{"formula": "K2TaVO6", "sg": "P4/mmm", "xc": "r²SCAN", "volume [Å³/atom]": 11.9}
{"formula": "c-HfO2", "experiment": "volume 11.15 Å³/atom (diffraction)", "xc": "PBEsol", "volume [Å³/atom]": 10.5}
{"formula": "rock-salt TiC", "sg": "Fm-3m", "case": "at p = 10 GPa", "experiment": "TiC (Fm-3m) at ambient pressure: volume 10.13 Å³/atom (diffraction)", "xc": "PET-MAD-S 1.6 (machine-learned potential)", "volume [Å³/atom]": 9.9}
{"formula": "WNb3Se7Te", "sg": "P3m1", "xc": "GFN1-xTB (tight binding)", "volume [Å³/atom]": 17.7}
{"formula": "Cd2STe", "sg": "P3m1", "case": "-1% axial strain in the [11-20] direction", "xc": "PBE+D3", "volume [Å³/atom]": 29.9}
{"formula": "Hf3ZrO8", "sg": "P2/m", "xc": "PBEsol", "volume [Å³/atom]": 12.4}
{"formula": "Sn2GeC5", "sg": "P3m1", "xc": "r2SCAN+rVV10", "volume [Å³/atom]": 12.6}
{"formula": "Ta3NbN4O4", "sg": "Cm", "case": "(001) in-plane biaxial strain of +1%", "xc": "r²SCAN", "volume [Å³/atom]": 13.7}
{"formula": "PdPt3Ge2Si2", "sg": "Pm", "xc": "SevenNet-0 (machine-learned potential)", "volume [Å³/atom]": 16.1}
{"formula": "WNbSi2", "sg": "Pmc21", "xc": "MACE-MPA-0 (machine-learned potential)", "volume [Å³/atom]": 14.8}
{"formula": "L12 PdAu3", "xc": "EAM (force field)", "volume [Å³/atom]": 16.4}
{"formula": "BaPbTi2O6", "sg": "I4mm", "case": "(110) in-plane biaxial strain of -1%", "xc": "PBE", "volume [Å³/atom]": 13.9}
{"formula": "cubic perovskite BaZrO3", "case": "R3m starting geometry", "experiment": "volume 14.73 Å³/atom (diffraction)", "xc": "r²SCAN", "volume [Å³/atom]": 14.9}
{"formula": "Rh5PtB6", "sg": "R32", "case": "(0001) in-plane biaxial strain of +1%", "xc": "PBEsol", "volume [Å³/atom]": 10.1}
{"formula": "Zr6AlSiC4", "sg": "P-6m2", "xc": "PET-OMat-S (machine-learned potential)", "volume [Å³/atom]": 15.6}
{"formula": "TiVC2", "sg": "R-3m", "case": "-3% biaxial strain in the (11-20) plane", "xc": "PET-OMAD-S (machine-learned potential)", "volume [Å³/atom]": 8.9}
{"formula": "Ca2BiTaO6", "sg": "I4/m", "xc": "PBE", "volume [Å³/atom]": 14.4}
{"formula": "Cs4Ni2O5", "sg": "C2/c", "xc": "PBE+U", "volume [Å³/atom]": 22.8}
{"formula": "AlGa2N3", "sg": "Cc", "xc": "r²SCAN", "volume [Å³/atom]": 11.1}
{"formula": "HfZrSiPd", "sg": "Pm", "xc": "PET-MAD-S 1.6 (machine-learned potential)", "volume [Å³/atom]": 18.2}
{"formula": "Ga2Al3P2As3", "sg": "Imm2", "case": "(100) in-plane biaxial strain of -2%", "xc": "PBE", "volume [Å³/atom]": 21.8}
{"formula": "Ti5C2N3", "sg": "R-3m", "case": "-2% biaxial strain in the (0001) plane", "xc": "MS2", "volume [Å³/atom]": 9.5}
{"formula": "delta-TiH2", "sg": "Fm-3m", "experiment": "volume 7.25 Å³/atom (diffraction)", "xc": "r²SCAN", "volume [Å³/atom]": 7.1}
{"formula": "B2NSb", "sg": "P-6m2", "xc": "rev-vdW-DF2", "volume [Å³/atom]": 15.6}